Calculations on Mn2 O3 (R-3c) with DFT-PBEsol yield an average volume per atom of 9.0 Å³ per atom. Experiment gives Mn2 O3 (Ia-3) a volume of 10.48 Å³/atom (diffraction).
With DFT-HSE06, we obtain for chalcopyrite CdSnAs2 (I-42d) an average volume per atom of 28.3 Å³ per atom.
Calculations on Mn1 Se5 V1 (P21/m) with rVV10 yield an average volume per atom of 21.8 Å³ per atom.
With DFT-PBEsol, we obtain for Au2 Ga1 Rh1 Sc4 (R-3m) an average volume per atom of 18.1 Å³ per atom.
With SevenNet-0 (machine-learned potential), we obtain for RuAgF6 (P-31c) (at 10 GPa) an average volume per atom of 12.1 Å³ per atom.
With MS-PBEl, we obtain for Pr2Zr2O5S2 (I4/mmm) an average volume per atom of 17.7 Å³ per atom.
Calculations on U2Cu4P5 (I4/mmm) with DFT-r2SCAN (remark: doubtful) yield an average volume per atom of 15.8 Å³ per atom.
Calculations on Bi2 Co1 Hf3 Zr3 (P-62m) with DFT-PBEsol yield an average volume per atom of 21.0 Å³ per atom.
With DFT-PBEsol, we obtain for tetragonal Mo2B (I4/mcm) (biaxially strained by +1% in the (001) plane) an average volume per atom of 12.1 Å³ per atom. In the lab, unstrained Mo2B (I4/mcm) shows a volume of 12.15 Å³/atom (diffraction).
Calculations on ordered Sn0.5Ge0.5 (P63mc) with DFT-r2SCAN yield an average volume per atom of 28.7 Å³ per atom.
With TM, we obtain for Bi2 Mg1 O6 (P42/mnm) (+3% uniaxial strain parallel to [110]) an average volume per atom of 13.2 Å³ per atom.
Calculations on W6Si3C2N (P2) (+0.5% biaxial strain in the (001) plane) with PET-OMAD-S (machine-learned potential) yield an average volume per atom of 12.9 Å³ per atom.
With r²SCAN+rVV10, we obtain for C4H6I2N2Zn (Cmcm) (at 8 GPa) an average volume per atom of 12.2 Å³ per atom. Measurements on C4H6I2N2Zn (Cmcm) at ambient pressure find a volume of 17.37 Å³/atom (220 K, diffraction).
Calculations on Au2 K1 P1 (I-42d) (biaxially strained by +0.75% in the (001) plane) with DFT-HSE06 (remark: doubtful) yield an average volume per atom of 32.0 Å³ per atom.
With DFT-HSE06, we obtain for Fe5Co2Pt (R3m) (+4.5% biaxial strain in the (0001) plane) an average volume per atom of 13.6 Å³ per atom.
Calculations on zircon-type LuVO4 (I41/amd) with PBEsol+U yield an average volume per atom of 12.8 Å³ per atom. In experiments on it, the volume is 12.80 Å³/atom (298 K, diffraction).
Calculations on Sr2Ni2SnSi3 (Cm) (+1.5% uniaxial strain along [100]) with MACE-MPA-0 (machine-learned potential) yield an average volume per atom of 20.3 Å³ per atom.
With PET-OMat-S (machine-learned potential), we obtain for C2 In13 (R-3m) an average volume per atom of 29.8 Å³ per atom.
With DFT-PBEsol, we obtain for Au8Cd3 (C2/m) an average volume per atom of 17.6 Å³ per atom.
Calculations on Au3 Ga1 Mn1 (P21/m) with SevenNet-0 (machine-learned potential) yield an average volume per atom of 17.1 Å³ per atom.
With DFT-r2SCAN, we obtain for As2 Fe1 N2 Sn1 Th2 (P-4m2) an average volume per atom of 19.7 Å³ per atom.
Calculations on Tl1 Y3 (Pm-3m) (biaxially strained by -0.75% in the (111) plane) with DFT (LDA) yield an average volume per atom of 25.8 Å³ per atom.
Calculations on ordered Sn0.375Ge0.625S (Cm) with DFT-PBEsol yield an average volume per atom of 20.8 Å³ per atom.
With SevenNet-0 (machine-learned potential), we obtain for O3 Pb1 Zr1 (R-3) an average volume per atom of 18.2 Å³ per atom. Measurements on O3 Pb1 Zr1 (Pbam) find a volume of 14.27 Å³/atom (100 K, diffraction).
Calculations on La2 O2 Sc1 (I4/mmm) with DFT-HSE06 yield an average volume per atom of 27.9 Å³ per atom.
Calculations on Br6 Mg1 Ti1 (R-3) with DFT-r2SCAN yield an average volume per atom of 27.3 Å³ per atom.
Calculations on S4 Ti1 W1 (Cm) with r²SCAN+D3(BJ) yield an average volume per atom of 18.4 Å³ per atom.
With MACE-MPA-0 (machine-learned potential), we obtain for C1 Cr2 N3 Ti2 (Cmm2) (+1% uniaxial strain parallel to [001]) an average volume per atom of 9.0 Å³ per atom.
Calculations on Al3 As4 In2 Sb1 (Imm2) with DFT-r2SCAN yield an average volume per atom of 26.2 Å³ per atom.
With PET-OMat-S (machine-learned potential), we obtain for As1 Ca1 Cu1 F1 (P4/nmm) (+1% uniaxial strain parallel to [100]) an average volume per atom of 16.7 Å³ per atom.
With MACE-MPA-0 (machine-learned potential), we obtain for Bi1 Na1 O6 Ti2 (P4mm) an average volume per atom of 13.6 Å³ per atom.
With PET-OMat-S (machine-learned potential), we obtain for Co1 Ga1 Ru1 Ta1 (F-43m) (biaxially strained by -2% in the (111) plane) an average volume per atom of 13.9 Å³ per atom.